First-principles data

Q: What does MS2 give for alpha-ThC2 (space group C2/c)?
A: The atomic volume is 15 Å³/atom.
In the lab, it shows a volume of 14.69 Å³/atom (diffraction).